First-principles data

Calculations on tetragonal calcium cadmium tin nitride Ca$_{2}$CdSnN in P4/mmm with r²SCAN yield a volume of 21.6 Å³ per atom. With SevenNet-0 (machine-learned potential), we obtain for monoclinic tin gold antimonide SnAu$_{2}$Sb in Pm a volume of 23.1 Å³ per atom. Calculations on triclinic cesium copper fluoride Cs$_{3}$CuF$_{6}$ in P$\bar{1}$ (at 6 gigapascals) with GGA-PBEsol yield a volume of 17.7 Å³ per atom. Calculations on kesterite Ag$_{2}$ZnSnTe$_{4}$ ((001) biaxial strain, ε = +2.25%) with HSE yield a volume of 32.9 Å³ per atom. With GGA-PBEsol, we obtain for monoclinic Rh$_{3}$PtGa$_{2}$ intermetallic in P2/m ((001) biaxial strain, ε = +2%) a volume of 14.1 Å³ per atom. With MACE-MPA-0 (machine-learned potential), we obtain for Ni2In in Fd-3m a volume of 14.1 Å³ per atom. Experiment gives Ni2In (P63/mmc) a volume of 13.56 Å³/atom (diffraction). With PET-OMAD-S (machine-learned potential), we obtain for orthorhombic K$_{4}$NaLi$_{3}$S$_{2}$Se$_{2}$ in Fmm2 a volume of 23.6 Å³ per atom. Calculations on alpha-AgGaO2 in R-3m with GGA-PBEsol yield a volume of 11.9 Å³ per atom. As measured, AgGaO2 (Pna21) has a volume of 13.59 Å³/atom (293 K, diffraction). Calculations on BaPtSi3 in I4mm with optB86b-vdW yield a volume of 19.7 Å³ per atom. Calculations on hexagonal sodium scandium oxide NaScO$_{2}$ in P6$_{3}$/mmc with r2SCAN+rVV10+SOC yield a volume of 11.6 Å³ per atom. Experiment gives NaScO2 (R-3m) a volume of 11.77 Å³/atom (diffraction). Calculations on tetragonal YPt$_{2}$Cu intermetallic in P4/mmm with LDA yield a volume of 15.8 Å³ per atom. Calculations on rhombohedral calcium platinum selenide Ca$_{2}$PtSe in R$\bar{3}$m with vdW-DF-cx yield a volume of 24.9 Å³ per atom. Calculations on rhombohedral BaBiO$_{3}$ in R$\bar{3}$ with PET-MAD-S 1.6 (machine-learned potential) yield a volume of 16.5 Å³ per atom. Measurements on BaBiO3 (R-3) find a volume of 16.52 Å³/atom (diffraction). Calculations on orthorhombic tin silicide SnSi$_{3}$ in Imm2 with r²SCAN yield a volume of 23.4 Å³ per atom. With GGA-PBEsol, we obtain for monoclinic Mg$_{6}$Ga$_{3}$Si$_{2}$Ge in C2 a volume of 19.2 Å³ per atom. Calculations on SrCa3O4 in Pm-3m with r²SCAN yield a volume of 14.7 Å³ per atom. With PET-OMat-S (machine-learned potential), we obtain for cubic NiPd$_{2}$Zn intermetallic in Fm$\bar{3}$m a volume of 13.8 Å³ per atom. With LDA, we obtain for cubic HfAl$_{7}$ intermetallic in Fm$\bar{3}$m a volume of 16.4 Å³ per atom. With PET-MAD-S 1.6 (machine-learned potential), we obtain for triclinic CuAgCd$_{2}$Ga$_{2}$Se$_{6}$ in P1 a volume of 25.1 Å³ per atom. With PET-MAD-S 1.6 (machine-learned potential), we obtain for rhombohedral Pb$_{3}$ZnS$_{3}$Te in R3m a volume of 29.1 Å³ per atom. Calculations on Ga2Al3P3As2 in Imm2 (at 1 GPa) with r²SCAN yield a volume of 21.1 Å³ per atom. With mBEEF, we obtain for InAgCaSi2 in I-4m2 a volume of 20.9 Å³ per atom. Calculations on calcium ferrite-type SrSc$_{2}$O$_{4}$ with MACE-MPA-0 (machine-learned potential) yield a volume of 12.8 Å³ per atom. Calculations on Sr2CuO4 in I4/mmm (at 4 GPa) with r2SCAN+D3(BJ) yield a volume of 12.4 Å³ per atom.